DFT results

Formula & Symmetry & Case & Method & Remark & Result & expt. \\
\hline
tetragonal Gd₂MnIr₄As₃ & No. 115 & - & hybrid DFT (HSE06) & - & total magnetic moment per atom 1.8 μB/atom & - \\
orthorhombic NbPd₂ & No. 71 & +3% strain applied along the [100] axis & DFT-PBEsol & - & N(E) within ~0.2 eV of EF 0.622 states/eV per atom; mean carrier speed at the Fermi energy 5.026 10⁵ m/s; E_strained − E_unstrained 6.793 meV/atom; stress along the uniaxial loading direction (positive for tension) 4.150 GPa & - \\
tetragonal Mg₂CdZn₂Se₅ & No. 119 & - & DFT-PBEsol & - & formation energy from the elements -0.9 eV atom⁻¹ & - \\
C6H4S4 & P21/c & - & mTASK & doubtful & CBM effective mass 1.19 m₀ & - \\
Co4Ni3Ga & I4/mmm & -1% biaxial strain in the (001) plane & DFT (r2SCAN) & - & N(E) within ~0.2 eV of EF 0.788 states/eV per atom; degree of spin polarisation around EF -63.13 %; largest single-site spin moment (m_max) 1.842 μB & - \\
orthorhombic CuSnAgIn & No. 25 & - & SevenNet-0 (machine-learned potential) & - & cell volume per atom 21 Å^3/atom & - \\
trigonal GeSi₃C₃Sn & No. 156 & -1% strain applied along the [0001] axis & DFT (r2SCAN) & - & N(E) within ~0.4 eV of EF 0.107 states/eV per atom; E_strained − E_unstrained 1.447 meV/atom; stress along the uniaxial loading direction (positive for tension) -3.467 GPa & - \\
trigonal Hf₂RhCu₃Al₂ & No. 156 & - & DFT (r2SCAN) & - & formation energy from the elements -0.5 eV atom⁻¹ & - \\
ullmannite-type IrBiSe & - & +1.6% strain applied along the [111] axis & hybrid DFT (HSE06) & - & length of lattice vector a 6.324 Å; mass density 12.62 g cm⁻³; mean NN distance 2.595 Å; shortest Se–neighbor distance in the first coordination shell 2.540 Å; longest Se–neighbour distance in the first coordination sphere 2.744 Å; mean transverse strain ε_trans -0.418 % & unstrained IrBiSe (P213): a = 6.29 Å; unstrained IrBiSe (pyrite type, P213): density 12.82 g/cm³ (298 K, ordered, X-ray density) \\
rhombohedral In₂Al₃AsP₄ & No. 160 & - & HISS & - & CBM effective mass 0.33 m₀ & - \\
trigonal Cd₇HgS₆Se₂ & No. 156 & - & DFT (r2SCAN) & - & cell volume per atom 26 Å^3/atom & - \\
rhombohedral Ti₄Co₃ & No. 148 & - & PET-OMat-S (machine-learned potential) & - & c44 43.94 GPa; VRH Poisson's ratio 0.354; longitudinal acoustic velocity (polycrystalline average) 5.670 km s⁻¹; vt (polycrystal) 2.693 km s⁻¹; θD from the mean sound velocity 377.9 K & - \\